First-principles data

Fe₁₂CoNi₃ (Pm-3m) by DFT (LDA) -> transverse speed of sound in a polycrystal 3.127 km/s, elastic Debye temperature 474.7 K
YbIr2 (Fd-3m), Ca substituting for Yb, 1 in 8 by OFR2 -> density of states within about 0.4 eV of the Fermi level 0.875 states/eV per atom
Mn3WO6 (R-3) by HSE12 (remark: not the ground state) -> theoretical widest gap near the Fermi level 3.281 eV, theoretical gap between filled and empty levels 3.281 eV, largest spin moment on one atom 4.384 μB [measured: Mn3WO6 (Ni3TeO6-type, R3): ordered moment 4.2 μB (for Mn, 5 K, neutron powder diffraction)]
Y₂CrFe₃Co₂C₂ (Fmmm) by PET-OMat-S (machine-learned potential) -> energy of formation -0.03 eV per atom
cubic chromium(III) nitride, As replacing Cr (As_Cr), 1 out of 16 by r²SCAN+rVV10 (remark: not the ground state) -> density of states within about 0.4 eV of the Fermi level 0.191 states/eV per atom, spin polarisation near the Fermi level 40.79 %, net spin moment of the cell 43.41 μB, largest spin moment on one atom 2.601 μB
tetragonal barium metatitanate, Ca replacing Ba (Ca_Ba), 1 out of 8 by DFT (PBEsol) -> substitution energy 0.30 eV
ordered Hf₁.₅Zr₀.₅Se₃ (R-3) by DFT (r2SCAN) -> volume 23.2 Å³ per atom
Sc₄Hf₄Bi₃As (I4mm) by DFT (PBEsol) -> energy of formation -0.55 eV per atom
Sr₂ScSbO₆ (C2/m), neutral Li interstitial (Liᵢ), 30 atoms per supercell, pure elements as reference by DFT (r2SCAN) -> defect formation energy 2.56 eV
ordered FeS₀.₅Se₀.₅ (P4mm) by optB88-vdW -> density of states within about 0.4 eV of the Fermi level 0.708 states/eV per atom
BaNi₂SnSb (P4/nmm) by DFT (r2SCAN) -> volume 21.9 Å³ per atom
double perovskite Sr₂YSbO₆, Cl replacing O (Cl_O) (site 3 of 3), 1 out of 24 by AM05 (remark: doubtful) -> net spin moment of the cell 0.111 μB, largest spin moment on one atom 0.029 μB
La₂GeI₂ (R-3m), sheet, thickness of 2 layers by r²SCAN+D3(BJ)-ATM -> cleavage energy 0.18 J/m²
LuO2 (C2/m), As substituting for O (next to 1 O), 1 in 16 by DFT (r2SCAN) -> net spin moment of the cell 1 μB, largest spin moment on one atom 0.152 μB
MnFe₃Ni₂ (C2/m) by DFT (PBEsol) (remark: doubtful) -> density of states within about 0.4 eV of the Fermi level 1.091 states/eV per atom, spin polarisation near the Fermi level -2.17 %, shear modulus (Hill average) 116.2 GPa, Young's modulus (Hill average) 292.1 GPa, largest spin moment on one atom 2.197 μB, Poisson's ratio (Hill average) 0.256
Y₄Zn₃Sn (R-3m) by DFT (PBEsol) -> volume 22.8 Å³ per atom
AgInGa2 (P4/mmm), Au substituting for Ag, 1 in 8 by HSE12s -> density of states within about 0.4 eV of the Fermi level 0.326 states/eV per atom
CuMnSeTe (Cm), neutral Se interstitial (Seᵢ), supercell of 32 atoms by DFT (PBEsol) -> density of states within about 0.4 eV of the Fermi level 0.459 states/eV per atom, spin polarisation near the Fermi level 2.63 %, net spin moment of the cell 0.295 μB, largest spin moment on one atom 3.956 μB
RuCo2Ni2 (C2/m), (100) surface, 3.6 Å film by DFT (PBEsol) -> net moment 0.98 μB per atom
Ti₅In₆ (Immm), (001) face, d_slab = 13.2 Å by hybrid DFT (HSE06) -> density of states within about 0.2 eV of the Fermi level 0.552 states/eV per atom
NiAl₅ (I4/mcm), Sn replacing Al (Sn_Al) (10-fold site), 1 out of 40 by PET-MAD-S 1.6 (machine-learned potential) -> substitution energy 1.20 eV
GdBiS₃ (Cm) by DFT (PBEsol) -> density 5.398 g/cm³, mean distance to the nearest neighbour 2.605 Å, lattice constant a 10.39 Å, lattice constant b 10.16 Å, lattice constant c 5.391 Å, β of the conventional cell 91.54 °
zeta′-Au₅Sn, Cu replacing Au (Cu_Au) (next to 10 Au and 2 Sn), 1 out of 20 by SOGGA (remark: doubtful: it includes the strain energy of another functional's geometry) -> substitution energy 0.06 eV
V2Sn2SSe7 (Cm) by MS-PBEl -> density of states within about 0.4 eV of the Fermi level 0.393 states/eV per atom, spin polarisation near the Fermi level 52.88 %, largest spin moment on one atom 1.359 μB
LaYSbO₂ (I4mm), (100) face, d_slab = 5.9 Å by HSE12 -> density of states within about 0.2 eV of the Fermi level 0.193 states/eV per atom
MgIrZn2 (I4/mmm), (100) surface, 3.8 Å film by DFT (r2SCAN) -> theoretical band gap 0.00 eV
SrScPt2In (I-4m2) by TM -> density of states within about 0.4 eV of the Fermi level 0.642 states/eV per atom
tricopper germanide (Pm-3m) by DFT (r2SCAN) -> volume 12.4 Å³ per atom
InGaSe₃ (P2₁/m), sheet, thickness of 2 layers by PET-OMAD-S+D3(BJ) (machine-learned potential) -> cleavage energy 0.16 J/m²
Sn6InGe23C6 (Cm) by DFT (r2SCAN) -> lattice constant a 13.01 Å, lattice constant b 11.37 Å, lattice constant c 11.11 Å
NbPd6Cu (P4/mmm), neutral Pd-on-Cu antisite, 32-atom cell by r²SCAN+D3(BJ) -> density of states within about 0.4 eV of the Fermi level 0.731 states/eV per atom
MgYSc (P4/nmm), (001) face, d_slab = 13.8 Å by v2-sregTM -> density of states within about 0.2 eV of the Fermi level 2.077 states/eV per atom